Computed values

According to rSCAN, AgPt (#156) (4/4 superlattice) has a density of states within about 0.4 eV of the Fermi energy of 0.790 states/eV per atom.
According to LDA, Mn2Fe2Pt2CoNi (#7) (2/2 superlattice) has a calculated band gap of 0.00 eV.
At the LDA level, CdZn3SeSTe2 (#156) (1/1 superlattice) shows a highest phonon frequency at q = 0 for the cell used in the calculation of 296.6 1/cm.
According to PBE+D3, Zn2TeSe (#156) has a formation energy per atom of -0.55 eV/atom.
At the LDA level, PdPtAu2 (P-6m2) (3 + 3 superlattice) shows a D_calc of 18.50 g/cc, an average nearest-neighbor distance ⟨dNN⟩ of 2.773 Å, a unit-cell parameter a of 2.773 Å, a cell parameter along the c axis of 28.12 Å, an average distance from Pt to its 12 nearest neighbors of 2.818 Å and an average distance from Pd to its 12 nearest neighbors of 2.793 Å.
At the vdW-DF2 level, a 2D sheet of HfSeTe (bilayer, 0° twist, Te atop Hf) (remark: doubtful) shows an ionization potential of 5.33 eV.
At the LDA level, HfZrS4 (#164) (1/1 superlattice) shows a calculated band gap of 0.60 eV.
In experiments on Mo (Im-3m), the plasma energy is 7.2 eV (295 K, Drude fit). In experiments on Mo (Im-3m), the product of resistivity and mean free path is 7.7 10⁻¹⁶ Ω m² (film, 295 K, by Fuchs' model, Fuchs-Sondheimer fit of resistivity against thickness). According to GGA-PBE, Mo (Im-3m) has a density of states within about 0.4 eV of the Fermi energy of 0.663 states/eV per atom, a ħω_p (directional average) of 8.827 eV and a direction-averaged resistivity scaling figure of merit (ρ0λ) of 5.867 10⁻¹⁶ Ω m².
At the WC level, Sc2GaAlO6 (#146) (remark: doubtful) shows a hole effective mass (harmonic mean over directions) of 1.078 m_e.
According to GGA-PBEsol, Sn4S2SeTe (#6) has a formation energy per atom of -0.39 eV/atom.
According to LDA, a 2D sheet of MoSTe (remark: doubtful) has an electron affinity of 5.01 eV.
At the MACE-MPA-0 (machine-learned potential) level, Fe2Pt4CuNi (P4/mmm) (1 + 1 superlattice) (remark: not the ground state) shows a C44 of 107.3 GPa, a νH of 0.328, an aggregate compressional wave velocity VP of 4.632 km s⁻¹, a polycrystalline transverse sound velocity of 2.342 km s⁻¹ and a ΘD (elastic) of 325.3 K.